Calculated properties

Q: What does rev-vdW-DF2 give for tetragonal CrB (uniaxially strained by -1.5% along [100], zero transverse strain)?
A: The electronic density of states near the Fermi level (within about 0.2 eV) is 0.507 states/eV per atom.

Q: What does PBE give for VLi$_5$P$_2$O$_9$ in I4/mcm ((100) biaxial strain, ε = -0.5%)?
A: The theoretical bandgap is 0.00 eV.

Q: What does PBEsol give for NiPtCo in P3m1?
A: The E$_f$ is 0.01 eV atom⁻¹.

Q: What does LDA (VWN) give for MoN in P6$_3$/mmc ((0001) biaxial strain, ε = -1.6%)?
A: The theoretical bandgap is 0.00 eV.
Experiment gives unstrained MoN (P63mc) a band gap of 0 eV (a metal, no gap).